Computed values

Formula  Space group  System  measured  Theory  Mean atomic volume [Å³ per atom]
orthorhombic palladium indium gallium hydride (Pd₁₆In₈Ga₈H)  Amm2  no spin  -  DFT-r2SCAN  16.7
triclinic zinc hafnium ruthenium oxide (Zn₁₅Hf₁₆RuO₄₈)  P1  -  -  DFT-HSE06  11.6
rhombohedral calcium iridium silicide (Ca₂IrSi)  R3m  -  -  r2SCAN+rVV10  27.5
tetragonal RbCdBrCl₂  P4/mbm  -  -  r2SCAN+rVV10  28.5
rhombohedral iron gallium boride (Fe₃GaB)  R-3m  -  -  DFT-r2SCAN  11.9
Ba6CaNi2W3O18  P-3m1  -  -  DFT-r2SCAN  13.7
orthorhombic W₂Au intermetallic  Cmme  -  -  DFT-r2SCAN  16.4
rhombohedral lanthanum indium oxide (La₃InO₆)  R-3  -  -  HSEsol  16.4
rhombohedral La₄Ni₁₃ intermetallic  R-3m  -  -  DFT-r2SCAN  15.5
orthorhombic Rb₆Li₂Cu₄Te₃S₃  Amm2  -  -  DFT-r2SCAN  35.0
tetragonal Ta₃NbSn intermetallic  P4/nmm  -  -  DFT-r2SCAN  18.9
orthorhombic calcium aluminum oxide (CaAl₄O₇)  Cmcm  -  CaAl4O7 (C2/c): volume 12.40 Å³/atom (diffraction)  DFT-r2SCAN  9.3